Simulation summary

According to r2SCAN, gamma-CuTi-type ZrAg has a volume of 20.0 Å³/atom. Measurements on it find a volume of 19.85 Å³/atom (diffraction). At the r2SCAN+rVV10 level, Na4AsI (P4/mmm) shows a magnetic moment of 0.00 μB/atom.